crystal  space group  case  functional  remark  result  measured
trigonal SrMgO$_2$  P3$_1$21, no. 152  -  LAK  doubtful  hole mass (harmonic mean over directions) 3.534 m_e  -
tetragonal Pb$_8$S$_2$TeSe$_5$  I4/mmm, no. 139  -  r2SCANh  -  theoretical band gap 0.92 eV  -
trigonal Sc$_2$AgAuAl$_2$  P3, no. 143  -  DFT-PBEsol  doubtful  energy of mixing from ScAuAl and ScAgAl in the P-62c structure -0.709 meV/atom  -
orthorhombic Rh$_3$Ni(110) slab  Pmmm, no. 47  4.3 Å film  DFT-HSE06  doubtful  magnetic moment 1.25 μB per atom  -
cubic ZrRuIrAl  F$\bar{4}$3m, no. 216  neutral zirconium on the ruthenium site, 32-atom cell, from the pure elements  DFT-r2SCAN  -  formation energy 2.61 eV  -
hexagonal Ti$_4$SnC$_2$P(11$\bar{2}$0) slab  P$\bar{6}$m2, no. 187  7.9 Å film  DFT-r2SCAN  -  mean distance to the nearest neighbour 2.210 Å; distance between the film's outermost nuclei 7.038 Å; shortest distance between two atoms 1.998 Å  -
orthorhombic Cd$_2$ZnSe$_3$(010) slab  Imm2, no. 44  6.3 Å film  HSE12  -  theoretical smallest direct gap 2.646 eV  bulk Cd2ZnSe3 (alloy, P63mc): band gap = 1.99 eV (295 K, photoluminescence)
Ba2CaAu  R3m  (11-20) surface, 8.9 Å film  DFT-PBEsol  -  density of states within about 0.2 eV of the Fermi level 1.177 states/eV per atom  -